{"formula": "barium indate", "sg": "Ima2, orthorhombic", "xc": "r²SCAN", "atomic volume [A^3/atom]": 17.0, "observed": "volume 16.97 Å³/atom (diffraction)"}